Simulation summary

- hexagonal CsCdBr3: PBE+D3(BJ) theoretical band gap 2.9 eV; vs lab value: optical gap = 4.1 eV (experimental value quoted from earlier work)
- CuCo2S4 (Fd-3m), under 5 GPa: LDA theoretical band gap 0.0 eV; vs lab value: CuCo2S4 (Fd-3m) at ambient pressure: band gap = 0 eV (a metal, no gap)
- NbWMoSi6 (Imm2): PBE theoretical band gap 0.0 eV
- V2WMoS8 (P-6m2), (0001) in-plane biaxial strain of -3%, no out-of-plane cell relaxation: PBE+D3(BJ) theoretical band gap 0.0 eV
- Sr2TiSnO6 (I4/m), +3% uniaxial strain along [001]: HSE06 theoretical band gap 4.3 eV
- Fe2OSe (R-3m): r²SCAN (remark: not the ground state) theoretical band gap 0.0 eV
- Li2NbOsO6 (R3), (0001) in-plane biaxial strain of -2.4%, no out-of-plane cell relaxation: PBEsol theoretical band gap 0.0 eV
- CsKBr2 (P-3m1): PBEsol theoretical band gap 4.2 eV
- CsScNb2O7 (P4/mmm): SCAN theoretical band gap 1.5 eV
- ZnSnO3 (P2/c), biaxial ε∥ = -1%, (001) plane: PBE theoretical band gap 0.0 eV; vs lab value: ZnSnO3 (phase not stated): band gap = 3.5 eV (1e+20 carriers per cm³)
- AsF5 (I4/m), +1.6% biaxial strain in the (001) plane: PBE0@PBE theoretical band gap 6.9 eV
- TiNbRu4Al2 (P4/mmm), (001) in-plane biaxial strain of +2%, no out-of-plane cell relaxation: vdW-DF theoretical band gap 0.0 eV